Compound & Symmetry & Case & experimental value & Functional & Remark & Result \\
\hline
tetragonal PbSeSnTe & P4/nmm & -0.75% biaxial strain in the (001) plane & - & TASK & doubtful & index of refraction at 589 nm 4.139; k at 589 nm 3.018 \\
ZrGeO4 & I-4m2 & - & ZrGeO4 (I41/a): volume 10.41 Å³/atom (diffraction) & SevenNet-l3i5+D3(BJ) (machine-learned potential) & - & average volume per atom 12.8 Å³/atom \\
tetragonal Al2Fe2Y & I4/mmm & - & - & PBEsol & - & single-crystal elastic constant C13 88.72 GPa; single-crystal elastic constant C33 159.7 GPa; single-crystal elastic constant C44 60.61 GPa; maximum local spin moment 0.687 μB; Poisson's ratio (Voigt–Reuss–Hill average) 0.323; polycrystalline P-wave velocity 5.664 km/s \\
hexagonal C2SeSnTa4 & P-6m2 & - & - & v2-sregTM & - & near-Fermi-level density of states (DOS, window half-width ≈ 0.2 eV) 0.378 states/eV per atom \\